HSE gives rhombohedral RbNa2LiSc4O8 (R-3m, rhombohedral) a calculated E_g^dir of 5.77 eV, a calculated electronic band gap E_g with SOC included of 5.11 eV, a mass per unit volume of 3.86 g cm⁻³ and an energy relative to the most stable decomposition products of 24 meV atom⁻¹.
r²SCAN predicts that the NiAs-type palladium monotelluride (20-21) surface has an E_surf of 0.47 J/m^2.
r²SCAN predicts that tetragonal Ir2Au2Be3 (I4/mmm, tetragonal) has a mass per unit volume of 15.51 g cm⁻³, an energy relative to the most stable decomposition products of 3 meV atom⁻¹, an E_coh of 5.08 eV atom⁻¹ and a DOS at E_F of 0.26 per eV per atom.
Experimentally, AgSbO3 (Fd-3m) has an optical gap of 2.3 eV (at room temperature, by spectroscopic ellipsometry, on a polished pressed pellet). Experimentally, AgSbO3 (ilmenite, R-3) has a band gap of 2.5 eV (ceramic, 300 K, spectroscopic ellipsometry). HSE predicts that rhombohedral silver antimonate (R-3c, rhombohedral) has a calculated E_g^dir of 1.05 eV and a calculated electronic band gap E_g with SOC included of 0.96 eV.
r²SCAN predicts that Bi2GeWO8 (P-1) has a modulus of rigidity of 69 GPa and a Young's modulus (Y) of 170 GPa.
GGA-PBEsol predicts that rhombohedral Pr4N2F (R-3m, rhombohedral) (remark: 4f moments left out; the magnetic order is undecided) has a magnetization M of 0.08 μB/atom.
r²SCAN gives Ba24Zr3RuO31S (Pmm2) a mass per unit volume of 5.55 g cm⁻³, an energy relative to the most stable decomposition products of 81 meV atom⁻¹ and an E_coh of 5.55 eV atom⁻¹.
r²SCAN predicts that hexagonal YTh2 (P6/mmm, hexagonal) has a calculated bandgap energy of 0.00 eV.
r2SCAN+rVV10 predicts that In2TeS4 (I4/m) has a magnetization M of 0.00 μB/atom.
r²SCAN gives the (102) surface of Ca2As2O7 (P41212) an E_surf of 0.89 J/m^2.
r²SCAN predicts that tetragonal Ti2VCN2 (I4/mmm, tetragonal) has a B_0 of 281 GPa.
r2SCANh gives cubic Ca24HgSn3O32 (Pm-3m, cubic) an average volume per atom of 14.3 Å³ per atom.
r²SCAN predicts that the tetragonal GeSi4C5 (210) surface (I-4, tetragonal) has an ionization potential of 5.51 eV.
r2SCAN+rVV10 gives orthorhombic PaOI3 (Pnma, orthorhombic) a mass per unit volume of 6.00 g cm⁻³, an energy relative to the most stable decomposition products of -28 meV atom⁻¹ and an E_coh of 4.71 eV atom⁻¹.
HSE predicts that trigonal Ga2V4O9 (P-3c1, trigonal) has a calculated bandgap energy of 2.40 eV.
HSE predicts that monoclinic TaI3Br (C2/m, monoclinic) has a formation energy per atom of -0.65 eV atom⁻¹.
GGA-PBEsol gives orthorhombic Rb7Al6Si6 (Fmmm, orthorhombic) a mass per unit volume of 2.02 g cm⁻³, an energy relative to the most stable decomposition products of 24 meV atom⁻¹ and a DOS at E_F of 0.26 per eV per atom.
r2SCAN+rVV10 gives the tetragonal AgCuI2 (103) surface (I-42d, tetragonal) (remark: perhaps lowered by a distortion) an E_surf of 0.27 J/m^2.
r²SCAN gives monoclinic Na2NiGa6Al20O41 (C2/m, monoclinic) a mass per unit volume of 4.14 g cm⁻³, an energy relative to the most stable decomposition products of 33 meV atom⁻¹ and an E_coh of 5.93 eV atom⁻¹.
r²SCAN predicts that orthorhombic CoNb8O9 (Pmmm, orthorhombic) has a mass per unit volume of 7.12 g cm⁻³, an E_coh of 6.64 eV atom⁻¹ and a DOS at E_F of 0.327 per eV per atom.
r2SCAN+rVV10 predicts that monoclinic Cr2ZrTe4 (C2/m, monoclinic) has a magnetization M of 1.10 μB/atom.
HSE gives Cs2HfW2TeO12 (C2/m) an average volume per atom of 15.5 Å³ per atom.
r²SCAN predicts that BaZr5P6 (P-3m1) has a formation energy per atom of -1.45 eV atom⁻¹.
r²SCAN predicts that the monoclinic CaAl4SiN6 (001) surface (P2_1, monoclinic) has an ionization potential of 4.30 eV.